Computed values

Within PBEsol, monoclinic LiGaSe₂ (Cm) is found to have an atomic volume of 23 Å3/atom. Measurements on LiGaSe2 (Pna21) find a volume of 22.98 Å³/atom (diffraction). the rock salt CaTe (110) surface (Fm-3m) (15.6 Å thin film) was studied in LDA, where its electron affinity (EA) equals 2.9 eV. In experiments on CaTe (Fm-3m), the electron affinity is 3.53 eV (temperature dependence of conductivity and thermionic emission).